crystal & symmetry & system & functional & remark & V/N [Å^3/atom] & experiment \\
\hline
tetragonal RbCsSe & P4/nmm & - & DFT-PBEsol & - & 41.2 & - \\
stannite Ag2CdSnSe4 & - & +4.5% (110) biaxial strain & optB88-vdW & - & 30.7 & - \\
rhombohedral SnAs2S2Te2 & R3m & - & rVV10 & - & 26.3 & - \\
SrSnSSe & P4/mmm & - & DFT-r2SCAN & - & 27.7 & - \\
monoclinic Li2Mg2InGaO6 & C2 & - & SG4 & - & 9.6 & - \\
Zr2S & P63/mmc & -0.75% uniaxial strain along [0001] & DFT-HSE06 & - & 20.1 & - \\
orthorhombic Cs4Au4Se2TeS & Imm2 & - & DFT-r2SCAN & - & 37.6 & - \\
tetragonal NbGeAs & P4/nmm & - & MS0 & - & 16.6 & - \\
orthorhombic SnPtS4 & Imma & - & DFT-r2SCAN & - & 22.3 & - \\
LaAs2 & P21/m & - & DFT-HSE06 & - & 24.7 & LaAs2 (Cc): volume = 24.90 Å³/atom (295 K, diffraction) \\
cubic BaCoIn3 & Pm-3m & - & AM05 & - & 24.8 & - \\
orthorhombic gallium monoxide & Immm & - & DFT-PBEsol & - & 13.4 & - \\
trigonal Ti2CuAl9 & P-3m1 & - & DFT-HSE06 & - & 15.5 & - \\
hexagonal Zr2N2Te & P63/mmc & under 5 GPa & revTPSS & - & 16.1 & - \\
hexagonal perovskite barium nickelate & - & -3% uniaxial deformation along [0001] & HISS+SOC & - & 12.7 & unstrained BaNiO3 (P63/mmc): volume = 13.20 Å³/atom (diffraction) \\
MgMn2Au3 & P4/mmm & - & DFT-PBEsol & not the ground state & 16.2 & - \\
rhombohedral Zn2TiGeO6 & R3 & - & PBE0+SOC & - & 9.8 & - \\
SnPb3Cl4I4 & P1 & - & rVV10 & doubtful: it relaxed to a cell whose proportions differ from the given one's by over 8% & 35.7 & - \\
trigonal ScTlGeBr6 & P312 & - & DFT (LDA) & - & 30.7 & - \\
Zr4Nb4SiGe3 & I4mm & - & DFT-r2SCAN & - & 18.6 & - \\
monoclinic CaAg2SiSe2S2 & C2 & - & DFT (LDA) & - & 21.2 & - \\
monoclinic KLaTi2O6 & C2/m & +2% uniaxial deformation along [010] & r²SCAN+D3(BJ)-ATM & - & 17.0 & - \\
tetragonal MgHg4Se4Te & I-4m2 & +2.4% (001) biaxial strain & PET-OMat-S (machine-learned potential) & - & 31.5 & - \\
AlGa4P4Sb & R3m & - & GFN1-xTB (tight binding) & - & 23.2 & - \\
triclinic Bi3SbS4Br4 & P1 & +2.4% (100) biaxial strain & r²SCAN+D3(BJ) & - & 28.6 & - \\
orthorhombic MgGaAl & Imma & - & DFT-PBEsol & - & 18.3 & - \\
Si3Ge5 & Pmm2 & - & DFT-PBEsol & - & 21.6 & - \\
hexagonal Nb2TiAlC2 & P63mc & - & DFT-r2SCAN & - & 13.3 & - \\
trigonal BaVSbO6 & P312 & - & r²SCAN+D3(BJ) & - & 14.7 & - \\
rhombohedral MgLa2SnO6 & R-3 & - & MACE-MPA-0 (machine-learned potential) & - & 13.1 & - \\
Sb3Al3N2As4 & P3m1 & - & MACE-MPA-0 (machine-learned potential) & - & 23.6 & - \\
orthorhombic LaYPdZn & Amm2 & - & r²SCAN+SOC & - & 24.8 & - \\